Computed values

Crystal, Symmetry, Case, Functional, Remark, Result, lab value
LaIn2S4, Cmmm, -, r2SCAN meta-GGA, -, theoretical density 4.783 g/cm^3; average nearest-neighbor distance 2.764 Å; lattice constant a 7.754 Å; cell parameter along the b axis 10.85 Å; cell length c 4.101 Å; mean nearest-neighbour (NN) distance of indium for a coordination number of 6 2.788 Å, -
MnIr4Ga3, "I4/mmm, #139", "Fe_Mn, site fraction 1/4", r2SCAN meta-GGA, -, density of states within about 0.4 eV of the Fermi energy 0.219 states/eV per atom; spin polarization ratio near the Fermi energy 30.51 %; cell spin magnetic moment 18.5 μB; maximum local spin moment 3.958 μB, -
CdZnO2, Pna21, -, HSE06 hybrid DFT, -, lattice constant a 5.917 Å; cell parameter along the b axis 6.892 Å; cell length c 5.469 Å; theoretical density 6.248 g/cm^3; average nearest-neighbor distance 2.029 Å; min. internuclear distance 1.971 Å, -
CdSnO2, "Pmm2, #25", "neutral Cd_Sn (site 1 of 2), supercell of 24 atoms", revPBE0, -, calculated largest eigenvalue gap in the neighborhood of the Fermi level 1.472 eV, -
La3Au2Cu4, "C2/m, #12", "neutral La_Au, supercell of 27 atoms", r²SCAN+SOC, -, density of states within about 0.4 eV of the Fermi energy 0.713 states/eV per atom, -
V2MoO6, P42/mnm, "(100) surface, 9.3 Å film", r2SCAN meta-GGA, doubtful: it includes the strain energy of another functional's geometry, surface energy 0.71 J m⁻², -
MgCdHgS3, "Imm2, #44", -, r²SCAN+rVV10+SOC, doubtful: it includes the strain energy of another functional's geometry, ΔHf -0.93 eV/atom, -
Zr2TiN2, C2/m, "(010) surface, 9.2 Å film", HSE06 hybrid DFT, -, calculated band-gap energy 0.00 eV, -
MgZrSi2O7, "C2, #5", "neutral Cu_i, supercell of 33 atoms", DFT (PBEsol), -, calculated largest eigenvalue gap in the neighborhood of the Fermi level 2.271 eV; calculated E_LUMO − E_HOMO 0.000 eV, -
FrCuAs, "C2/m, #12", -, PET-MAD-S 1.6 (machine-learned potential), without LO-TO splitting, maximum zone-center phonon frequency (no LO-TO splitting) 296 1/cm, -
Sc2Co3Si(10-10), "P6_3/mmc, #194", 12.9 Å thick, DFT (PBEsol), -, average nearest-neighbor distance 2.443 Å; distance between the top and bottom atomic planes of the slab 11.51 Å; min. internuclear distance 2.297 Å, -
Pd4AuIn(0 1 0), "C2/m, #12", 3.9 Å thick, r²SCAN+SOC, -, work function Φ 4.86 eV, -
delafossite AgAlO2, "R-3m, #166", "Hg_Al, site fraction 1/7", DFT (PBEsol), "doubtful: the moment doesn't fit the electron count, so bands are partly filled on this k-mesh", calculated largest eigenvalue gap in the neighborhood of the Fermi level 1.167 eV; calculated E_LUMO − E_HOMO 0.000 eV, "undoped AgAlO2 (3-layer polytype, R-3m): band gap 3.2 eV (powder, diffuse reflectance)"
Sr2TiPd3As4, "P-4m2, #115", "neutral Pd_Ti, 40-atom supercell, referenced to the pure elements", HSE06 hybrid DFT, doubtful: it includes the strain energy of another functional's geometry, ΔEf 0.50 eV, -
Sc2ZrPd3, "P4/mmm, #123", -, HSE06 hybrid DFT, -, calculated band-gap energy 0.00 eV, -
CoPd, "P-3m1, #164", -, WC, -, calculated band-gap energy 0.00 eV, "Pd0.5Co0.5 (alloy): band gap 0 eV (metallic, no gap)"
Cr4Rh4Ni5(1 1 0), "I4/m, #87", 13.0 Å thick, DFT (PBEsol), doubtful, density of states within about 0.2 eV of the Fermi energy 1.394 states/eV per atom; spin polarization ratio near the Fermi energy 15.76 %; maximum local spin moment 2.566 μB, -
Ca8Sb5Te, "I-4, #82", "neutral V_Sb (site 2 of 2), 28-atom supercell, referenced to the pure elements", WC, doubtful: it includes the strain energy of another functional's geometry, ΔEf 2.07 eV, -
CaMnRhP2(1 0 0), "I-4m2, #119", 3.9 Å thick, PBEsol+SOC, -, surface energy 1.65 J m⁻², -
ZrP2O6F2, "P-3m1, #164", -, DFT (PBEsol), doubtful, hole effective mass (harmonic mean over directions) 2.203 m₀, -
LaAsP, "P2_1/c, #14", -, N12, -, ΔHf -1.05 eV/atom, -
RbLiZnO2, C2/m, "(110) surface, 12.7 Å film", r2SCAN meta-GGA, -, valence band maximum below the vacuum level 3.45 eV, -
Sc8S4AsSe7, "C2, #5", short dopant–dopant distance, HSE06 hybrid DFT, -, calculated largest eigenvalue gap in the neighborhood of the Fermi level 1.311 eV; calculated E_LUMO − E_HOMO 1.311 eV, -
Na2ZnPH, "P2_1/m, #11", -, DFT-LDA, doubtful, hole effective mass (harmonic mean over directions) 0.420 m₀, -
tetragonal scheelite BiVO4(1 0 1), -, 9.3 Å thick, r2SCAN meta-GGA, -, surface energy 0.40 J m⁻², -
Cu2GeS2Se(0 1 0), "Imm2, #44", 22.4 Å thick, HSE06 hybrid DFT, -, calculated smallest direct gap 0.768 eV, -
HfNiGe2, P4/nmm, "(100) surface, 3.8 Å film", DFT (PBEsol), -, surface energy 1.70 J m⁻², -
HfTiAuCu, "P4mm, #99", -, HISS, -, density of states within about 0.4 eV of the Fermi energy 0.395 states/eV per atom, -
Co2Hf3Ge4, C2/m, "(010) surface, 6.0 Å film", DFT (PBEsol), -, total magnetic moment per atom 0.14 Bohr magnetons per atom, -
HfTaSi, I4/mmm, -, DFT (PBEsol), -, bulk modulus 173 GPa, -
Nb2Mo3(1 1 0), "P4/mmm, #123", 4.5 Å thick, HSE06 hybrid DFT, -, work function Φ 4.42 eV, -
Mo2CrRuN4, "P3m1, #156", -, DFT (PBEsol), -, density of states within about 0.4 eV of the Fermi energy 0.626 states/eV per atom, -